In the lab, VCo3 (P6/mmm) shows a volume of 11.21 Å³/atom (diffraction). At the r2SCAN level, L12 VCo3 shows a volume per atom of 10.5 Å³/atom.
According to PBEsol, Hf replacing Ti in tetragonal TiV (P4/nmm, no. 129) (1 in 16) has a substitution energy of 0.17 eV.
According to PBEsol, Cd replacing Mg (next to 10 Mg) in monoclinic CaMg11Pd (C2/m, no. 12) (4.55% Cd) has a D(E) averaged from about 0.4 eV below to about 0.4 eV above EF of 0.477 states/eV per atom.
At the TM level, tetragonal HfZrAg (I4mm, no. 107) (remark: doubtful: it includes the strain energy of another functional's geometry) shows a ΔEf of -0.09 eV atom⁻¹.
According to r2SCAN+SOC, Mg substituting for In in HfAu2In (Fm-3m) (1 in 8) (remark: doubtful: it includes the strain energy of another functional's geometry) has a substitution energy of -1.08 eV.
When bulk Li2CdSiS4 (Pmn21) is measured, the band gap is 3.76 eV. According to r2SCAN, a (100)-oriented surface of tetragonal Li2CdSiS4 (I-4, no. 82) (5.6 Å film) has a calculated bandgap energy of 3.01 eV.
At the PET-MAD-S 1.6 (machine-learned potential) level, orthorhombic MoAl2 (Cmcm, no. 63) shows a volume per atom of 15.0 Å³/atom.
According to HSE06, a (111)-oriented surface of cubic Cu3Zn (Pm-3m, no. 221) (8.4 Å film) has a calculated bandgap energy of 0.00 eV.
According to vdW-DF2, a neutral Ga-site vacancy (site 1 of 2) in rhombohedral In3Ga2Al2P7 (R3m, no. 160) (42-atom cell, from the pure elements) (remark: doubtful: it includes the strain energy of another functional's geometry) has a formation energy E_f of 1.95 eV.
At the HSE06 level, a neutral Pd-site vacancy (site 1 of 3) in monoclinic CaPd6Cu6 (C2/m, no. 12) (26-atom cell) shows a D(E) averaged from about 0.4 eV below to about 0.4 eV above EF of 0.215 states/eV per atom.
According to PBEsol+D3, GaAl2BN4 (I-4) (remark: doubtful: it includes the strain energy of another functional's geometry) has a ΔEf of -1.31 eV atom⁻¹.
At the HSE06 level, hexagonal Pu2Ir3Rh3B4 (P6/mmm, no. 191) shows a D(E) averaged from about 0.4 eV below to about 0.4 eV above EF of 0.252 states/eV per atom, a spin polarization around the Fermi energy of 31.86 % and a highest spin moment of any atom of 4.969 Bohr magnetons.
When undoped Sc2S3 (Fddd) is measured, the band gap is 2.8 eV. According to HSE06, a neutral Sc-site vacancy (site 1 of 3) in rhombohedral Sc2S3 (scandium sesquisulfide) (R-3, no. 148) (30-atom cell) (remark: doubtful: a missing or small moment may come from starting with too little spin, or none) has a calculated largest gap near EF of 2.121 eV.
According to r2SCAN+rVV10, Cd replacing vanadium in tetragonal VTaO4 (I-4m2, no. 119) (1 in 5) has a substitution energy of 3.24 eV.
At the PBEsol level, the (110) surface of Hf3Co2Cu (P4/mmm) (8.9 Å film) shows a D(E) averaged from about 0.2 eV below to about 0.2 eV above EF of 0.899 states/eV per atom.
At the PBEsol+DMFT level, LaMn4Al8 (C2/m) (remark: not the ground state) shows a largest lasting magnetic moment of any d shell in the paramagnetic regime of 2.323 Bohr magnetons and a maximum equal-time d-shell moment of 2.847 Bohr magnetons.
According to PBEsol, a (010)-oriented surface of orthorhombic RbNa5As2 (Immm, no. 71) (4.5 Å film) has a CBM depth below vacuum of 2.28 eV.
At the HSE06 level, N substituting for O (next to 6 Ba) in Ba3NiO5 (I4/mcm) (1 in 20) shows a D(E) averaged from about 0.4 eV below to about 0.4 eV above EF of 0.146 states/eV per atom, a spin polarization around the Fermi energy of -85.74 %, a net spin magnetic moment per cell of 13 Bohr magnetons and a highest spin moment of any atom of 2.057 Bohr magnetons.
At the r2SCAN level, orthorhombic BiO2 (bismuth tetroxide) (Pnna, no. 52) shows a cell length a of 5.804 Å, a lattice constant b of 12.08 Å and a unit cell dimension c of 5.097 Å.
At the HSE06 level, a (100)-oriented surface of orthorhombic Co2Pt (Pnma, no. 62) (10.3 Å film) (remark: doubtful: the cells may be in different spin or electronic states, so their differences needn't come from the stated change) shows a vacuum work function of 4.54 eV.
According to AM05, a neutral Al-on-Cu antisite (6-fold site) in trigonal LuCuAl (P31m, no. 157) (27-atom cell) has a D(E) averaged from about 0.4 eV below to about 0.4 eV above EF of 0.437 states/eV per atom.
At the r2SCAN level, a (001)-oriented slab of BaSnCuSe3 (about 9 Å thick (on the ordered crystal's own axes), with S for the outermost Se) shows a vacuum work function of 4.69 eV.
At the HSE06 level, Ba replacing La in tetragonal LaAuBi2 (P4/nmm, no. 129) (1 in 8) shows a D(E) averaged from about 0.4 eV below to about 0.4 eV above EF of 0.326 states/eV per atom.
At the HSE06 level, the (001) surface of low-temperature orthorhombic NaCN (Pmmn) (14.6 Å film) shows a calculated lowest direct bandgap of 6.079 eV.
At the PBEsol+DMFT level, rhombohedral Co4ZnGa3 (R-3m, no. 166) shows a largest lasting magnetic moment of any d shell in the paramagnetic regime of 0.130 Bohr magnetons, a maximum equal-time d-shell moment of 1.362 Bohr magnetons and a mass enhancement m*/m of 1.462.
At the HSE06 level, Sn replacing Si in tetragonal MgCu2SiSe4 (I-42m, no. 121) (1 in 4) shows a calculated largest gap near EF of 1.614 eV and a calculated HOMO-LUMO gap of 1.614 eV.
At the v2-sregTM level, a neutral Sn-site vacancy (site 1 of 2) in monoclinic CuGaSn3O8 (Cm, no. 8) (26-atom cell) shows a D(E) averaged from about 0.4 eV below to about 0.4 eV above EF of 0.272 states/eV per atom.
As measured, Rb2PuO2Cl4 (C2/m) has a = 11.383, b = 7.534, c = 5.503 Å (100 K, X-ray diffraction, on the paper's own axes). According to PBEsol, monoclinic Rb2PuO2Cl4 (C2/m, no. 12) has a cell length a of 11.40 Å, a lattice constant b of 7.438 Å, a unit cell dimension c of 5.592 Å and a β (conventional cell) of 97.07 deg.
At the LDA level, tetragonal V8Zn (I4/mmm, no. 139) shows a D(E) averaged from about 0.4 eV below to about 0.4 eV above EF of 1.265 states/eV per atom.
At the r2SCAN level, Sb replacing As (site 2 of 2) in monoclinic Sc5As4Se (C2/m, no. 12) (1 in 12) shows a substitution energy of 1.33 eV.
At the AM05 level, monoclinic Ti2WCu4Al (P21/m, no. 11) (remark: doubtful: it includes the strain energy of another functional's geometry) shows a ΔEf of -0.01 eV atom⁻¹.
According to r2SCAN, the (100) surface of InRhO3 (Pnma) (5.4 Å film) has a valence band maximum below the vacuum level of 5.47 eV.